Calculated properties

MACE-MPA-0 (machine-learned potential) predicts that VIrCoNi (No. 47) has a volume of 12.3 Å³ per atom.
GFN1-xTB (tight binding) gives ordered In$_{0.8}$Al$_{0.2}$P$_{0.8}$Sb$_{0.2}$ (No. 44) a volume of 26.4 Å³ per atom.
r²SCAN+D3(BJ) gives P$_4$SO$_6$ (No. 14) (at 3 GPa) a volume of 13.7 Å³ per atom.
r²SCAN+D3(BJ) predicts that P$_2$OS$_2$ (No. 12) has a volume of 17.1 Å³ per atom.
CHGNet 0.3.0 (machine-learned potential) predicts that Sr$_3$V$_2$O$_8$ (No. 166) (+3% biaxial strain in the (0001) plane) has a volume of 15.3 Å³ per atom. Experimentally, unstrained Sr3V2O8 (R-3m) has a volume of 14.10 Å³/atom (diffraction).
PET-MAD-S 1.6+D3(BJ) (machine-learned potential) predicts that C5H13Cl3N2Zn (P21) (at 8 GPa) has a volume of 8.3 Å³ per atom. When C5H13Cl3N2Zn (P21) at ambient pressure is measured, the volume is 11.21 Å³/atom (293 K, diffraction).
hybrid DFT (HSE06) predicts that ScInS$_2$ (No. 194) (+0.5% biaxial strain in the (10-10) plane) has a volume of 22.8 Å³ per atom.
r²SCAN+SOC gives CuTi$_4$Al$_5$ (No. 123) a volume of 15.4 Å³ per atom.